We ran r2SCAN on Ba2ScSbO6 (space group P4/mmm) (remark: doubtful) and found that its directionally averaged hole effective mass (harmonic mean) is 1.641 m0. We ran LDA (VWN) on an ultrathin sheet of SnSe2 (stannic selenide) (ε_biax = +0.5% in plane) and found that its calculated minimum vertical band gap is 0.976 eV. We ran PBEsol on SnSi7 (space group I-42m, no. 121) and found that its Voigt–Reuss–Hill shear modulus is 54.24 GPa, its Young's modulus (Voigt–Reuss–Hill average) is 134.1 GPa, its C11 is 139.3 GPa, its C12 is 57.11 GPa and its C13 is 57.55 GPa. When WMoSe4 (space group P2_1/m, no. 11) (under uniaxial strain of +2.4% in the [100] direction, other dimensions fixed) is calculated with PBE+D3(BJ), the mean nearest-neighbor separation is 2.546 angstrom, the minimum first-shell coordination distance d_min of Mo is 2.508 angstrom and the distance from Mo to its farthest first-shell neighbor is 2.834 angstrom. When defect chalcopyrite zinc indium telluride is calculated with PBEsol, the heat of formation is -0.3 eV/atom. We ran PBE on KAs4O6I (space group P6/mmm, no. 191) and found that its directionally averaged hole effective mass (harmonic mean) is 1.095 m0. When rock-salt lanthanum monophosphide (biaxially strained by +1.2% in the (001) plane) is calculated with PBE, the strain energy per atom is 4.299 meV atom⁻¹ and the direction-averaged in-plane stress σip (positive for tension) is 2.022 GPa. We ran PBEsol on 3C-SiC (space group F-43m) (+2% uniaxial strain along [001]) (remark: without LO-TO splitting) and found that its ω_max(Γ) is 797 1/cm. When unstrained SiC (3C (zinc blende), F-43m) is measured, the highest zone-centre phonon is 797.5 cm⁻¹ (292 K, FTIR reflectance). When InLiO (space group C2/m, no. 12) (external pressure of 8 GPa) is calculated with PBEsol, the average DOS within approximately ±0.4 eV of the Fermi level is 0.136 states/eV per atom. We ran PBE+D3(BJ) on In2SeS (space group P-6m2, no. 187) (P-6m2 ordering, 33% unlike pairs) and found that its lattice parameter a is 3.960 angstrom, its cell parameter along the c axis is 16.36 angstrom, its calculated density is 5.094 g/cm³ and its mean nearest-neighbor separation is 2.598 angstrom. When EuAgAs (space group P6_3/mmc, no. 194) is calculated with HSE06, the largest local magnetic moment (spin contribution) is 6.721 Bohr magnetons. We ran PET-MAD-S 1.6 (machine-learned potential) on delta′-dititanium nitride (space group I4_1/amd, no. 141) (biaxially strained by -1.6% in the (001) plane) and found that its atomic volume is 12 Å³ per atom. Experiment gives unstrained Ti2N (I41/amd) a volume of 12.58 Å³/atom (diffraction).